First-principles data

crystal  symmetry  case  functional  remark  result  experimental value
AlBP2  P3m1, trigonal  at p = 1.5 GPa  DFT (PBEsol)  -  volume per atom 15.6 Å3/atom  -
CdSr2Ba  I4/mmm, tetragonal  -  optB86b-vdW  doubtful: it includes the strain energy of another functional's geometry  ΔHf -0.18 eV per atom  -
GaMg2CsSe4  I-42m, tetragonal  -  r2SCAN meta-GGA  -  mass density 4.096 g/cm3; mean distance to the closest neighbouring atom 2.592 Å; lattice parameter a 6.936 Å; lattice parameter c 9.557 Å; mean distance d_avg of the 2 nearest atoms from the Mg site 2.674 Å  -
CuMgBa  P-6m2, hexagonal  -  DFT (PBEsol)  -  C13 20.28 GPa; C33 28.27 GPa; C44 11.96 GPa; direction-averaged ωp 4.215 eV; ωp (basal plane) 4.562 eV; bare c-axis plasma frequency ωp,c 3.418 eV  -
TaNb3AsBi3  Pmm2, orthorhombic  -  r2SCAN meta-GGA  -  longest Ta bond length in the first coordination shell 2.854 Å  -
Ta2GeC  P63/mmc, hexagonal  -  DFT (PBEsol)  without LO-TO splitting  maximum zone-center phonon frequency (no LO-TO splitting) 659 cm^-1  -
SnRh2V  I4/mmm, tetragonal  -  HSE06 hybrid DFT  -  magnetic moment 0.56 μB/atom  -
HfPtAu2  P4/mmm  -  HSE06 hybrid DFT  -  lowest optical phonon frequency at Γ (imaginary shown as negative) 17.81 cm^-1  -
AlMo3Nb3Ta  R3, rhombohedral  -  PET-OMAD-S (machine-learned potential)  without LO-TO splitting  maximum zone-center phonon frequency (no LO-TO splitting) 306 cm^-1  -
TiRuCu4  F-43m  on the lattice of TiAgCu4  DFT (PBEsol)  -  electron-phonon resistivity at 300 K 116.1 μΩ-cm  -
GaBAsSb  P3m1, trigonal  -  r2SCAN meta-GGA  -  mass density 5.553 g/cm3; mean distance to the closest neighbouring atom 2.317 Å; lattice parameter a 3.868 Å; lattice parameter c 19.20 Å; mean distance d_avg of the 4 nearest atoms from the B site 2.296 Å  -
RuZrC  P-62m, hexagonal  -  DFT (PBEsol)  -  volume per atom 12.4 Å3/atom  -
HgCu2BrCl2I  P1, triclinic  (001) in-plane biaxial strain of +0.8%  GFN1-xTB (tight binding)  -  lowest optical phonon frequency at Γ (imaginary shown as negative) 47.50 cm^-1  -
InNbTi2  Fm-3m, cubic  -  rMS-RPBEl  -  DOS within ~0.2 eV of EF 0.868 states/eV per atom; average vF 3.623 10⁵ m/s  -
rutile-type RuO2  -  under +1.8% shear between [110] and [001]  HSE06 hybrid DFT  -  DOS within ~0.2 eV of EF 0.193 states/eV per atom  -
Zn7CdSe2Te6  Pmm2, orthorhombic  (010) in-plane biaxial strain of -1.6%  r2SCAN meta-GGA  -  lattice parameter a 4.217 Å; b-axis length 8.691 Å; lattice parameter c 11.90 Å; mass density 5.687 g/cm3; mean distance to the closest neighbouring atom 2.579 Å; shortest Cd–neighbor distance in the first coordination shell 2.765 Å  -
AlPtMo3Ti3  R3, rhombohedral  -  r2SCAN+D3(BJ)  -  volume per atom 15.3 Å3/atom  -
B1 ZrN  -  (111) in-plane biaxial strain of -3%  DFT-LDA  -  DOS within ~0.2 eV of EF 0.303 states/eV per atom; average vF 10.27 10⁵ m/s; direction-averaged ωp 8.868 eV; ωp (basal plane) 8.943 eV; bare c-axis plasma frequency ωp,c 8.717 eV; directionally averaged resistivity–mean free path product 6.801 10⁻¹⁶ Ω m²  ZrN (Fm-3m): plasma energy 7.35 eV (film, 295 K, Drude-Lorentz fit to published optical spectra), plasma energy 8.08 eV (film, Drude-Lorentz fit to a published dielectric function)
Al2CuAgS4  I-42m, tetragonal  -  AM05+U  -  hole conductivity effective mass (directional harmonic mean) 0.553 m0  -
InZr2  P63/mmc, hexagonal  -  vdW-DF-cx  -  ΔHf -0.30 eV per atom  -
SnGeAs2  I-42d, tetragonal  -  PET-OMat-S (machine-learned potential)  doubtful: it relaxed to a cell whose proportions differ from the given one's by over 8%  ΔHf 0.13 eV per atom  -
CoTa4Si  I422, tetragonal  -  SevenNet-l3i5 (machine-learned potential)  -  volume per atom 16.0 Å3/atom  -
Al3V2  C2/m, monoclinic  under uniaxial strain of -2% in the [001] direction  HSE06 hybrid DFT  -  DOS within ~0.2 eV of EF 0.233 states/eV per atom; elastic strain energy 3.897 meV atom⁻¹; uniaxial tensile stress (negative in compression) -4.244 GPa  -
GaAlN2  P4/nmm  +3% shear strain between [110] and [001]  r2SCAN meta-GGA  -  mean distance to the closest neighbouring atom 2.025 Å; shortest Al–neighbor distance in the first coordination shell 1.993 Å; longest Al bond length in the first coordination shell 2.069 Å  -